Task: estimate the r2SCAN+rVV10 result for Th5OsPt4 (I4/m, no. 87).
Answer: volume 25.3 Å³ per atom

Q: What does r2SCAN give for CaNi47Cu16 (I4/mmm, no. 139)?
A: The density is 9.09 g/cm³, the energy above competing phases is 91 meV/atom, the cohesive energy is 4.34 eV/atom and the states at Fermi level is 0.79 per eV per atom.

Task: estimate the r2SCAN result for Ra4OF6 (P42/nmc, no. 137).
Answer: density 6.60 g/cm³, energy above competing phases 27 meV/atom and cohesive energy 5.03 eV/atom

Task: estimate the r2SCAN+rVV10 result for BaPd2S4 (P21/m, no. 11).
Answer: binding energy of a hydrogen-like donor 80.1 meV, orbital radius of a hydrogen-like donor 6.5 Å and static permittivity that screens a point charge 14.0

Task: estimate the r2SCAN result for a (201) slab of Nb6OsPd (Pm-3, no. 200).
Answer: work function 4.02 eV

Q: What does r2SCAN+rVV10 give for 1T-rhodium ditelluride (P-3m1, no. 164)?
A: The exfoliation energy is 44.7 meV/Å² and the exfoliation energy without the dispersion term is 25.23 meV/Å².

Task: estimate the r2SCAN result for a (11-21) slab of BaPd3Sn2 (P6mm, no. 183) (slab: large).
Answer: adsorption energy of C by r2SCAN 3.31 eV, adsorption energy of O by r2SCAN -0.37 eV and adsorption energy of C less that of O by r2SCAN 3.675 eV

Q: What does RPBE give for Sc3GeSe2 (Immm, no. 71)?
A: The adsorption energy of H by RPBE is 0.30 eV.

Task: estimate the r2SCAN, by a search for non-collinear orders result for MnIr4 (I4/m, no. 87).
Answer: net moment with spins free to turn 0.00 μB per formula unit

Task: estimate the r2SCAN result for Nb3W5 (Im-3m, no. 229).
Answer: density 15.04 g/cm³, energy above competing phases 12 meV/atom, cohesive energy 7.44 eV/atom and states at Fermi level 0.44 per eV per atom

Task: estimate the r2SCAN+rVV10 result for Cr5Ge3C (P63/mcm).
Answer: net moment 0.99 μB per atom

Q: What does PBEsol give for Cr3C2 (Pnma)?
A: The shear modulus is 186 GPa and the Young's modulus is 475 GPa.
As measured, it has a shear modulus of 182 GPa (polycrystal, ultrasonic interferometry) and a Young's modulus of 400 GPa.

Task: estimate the r2SCAN result for NaCl-type lutetium monobismuthide.
Answer: density 10.69 g/cm³, energy above competing phases -310 meV/atom, cohesive energy 4.22 eV/atom and states at Fermi level 0.11 per eV per atom

Task: estimate the r2SCAN+rVV10 result for a (01-12) slab of HgGeTe (P3m1, no. 156).
Answer: surface energy 0.37 J/m²

Q: What does r2SCAN give for Y4CoAl12 (Im-3m, no. 229) (NM calculation)?
A: The energy of formation is -0.49 eV per atom.

Q: What does r2SCAN+rVV10 give for a (011) slab of α-copper(II) metavanadate?
A: The surface energy is 1.15 J/m².